DFT results

[r²SCAN] Na₄AlTiGe₂O₈(PO₄) (space group #9): density = 3.54 g/cm³, energy above competing phases = 47 meV/atom, cohesive energy = 5.17 eV/atom
[r²SCAN] Hf₂TiN₃ (101̄0) surface (space group #194), slab: large: adsorption energy of F by r2SCAN = -2.962 eV
[r²SCAN] HfTa₂C₂ (space group #71): energy of formation = -0.77 eV per atom
[r²SCAN] Zr₂Mo₂C₃ (space group #12), isolated Ag impurity: heat of solution of Ag = 2.94 eV, heat of solution of Ag at saturation = 2.94 eV, change of volume by one atom of Ag = 3.9 Å³
[r²SCAN] Hf₂TiC₃ (space group #164): density = 10.40 g/cm³, energy above competing phases = 40 meV/atom, cohesive energy = 7.72 eV/atom, states at Fermi level = 0.13 per eV per atom
[r²SCAN] Nb₃S₄ (space group #176): share of the equilibrium shape on {0001} = 0.0 %
[r²SCAN] rubidium tungstate (Rb₂WO₄) (space group #12): volume = 20.4 Å³ per atom [lab value: volume 20.38 Å³/atom (diffraction)]
[HSE06+D3] SbTe₇S₁₆ (space group #166): density = 4.54 g/cm³, energy above competing phases = 150 meV/atom
[r²SCAN] FeCo₆Al₅ (space group #65): spin polarisation of the current, negative for the minority spin = 0.00 %, lowest plasma frequency of any direction = 1.57 eV, highest plasma frequency of any direction = 4.31 eV, resistivity times mean free path = 17.5 10⁻¹⁶ Ω m², resistivity times mean free path, along the best axis = 11.9 10⁻¹⁶ Ω m², resistivity times mean free path, along the worst axis = 70.5 10⁻¹⁶ Ω m²
[HSE] Na₂CuF₄ (space group #14): computed least direct gap = 4.99 eV, density = 3.55 g/cm³, energy above competing phases = -18 meV/atom
[r²SCAN] Ga₈As₇N (331) surface (space group #216): surface energy = 0.78 J/m²
[r²SCAN+rVV10] Dy₄HgSe₂ (space group #139): shear modulus = 39 GPa, Young's modulus = 99 GPa
[DD-r²SCANH with spin-orbit coupling] Bi₂Ga₄O₉ (space group #18): computed band gap = 4.88 eV [lab value: Bi2Ga4O9 (Pbam): band gap 2.75 eV (powder)]
[r²SCAN] Hf₂Ag (001) surface (space group #139): work function = 4.18 eV
[HSE] BaZnOSe (space group #63): computed band gap = 3.00 eV
[r²SCAN] La2Pt3Ge (space group R-3m): net moment = 0.00 μB per atom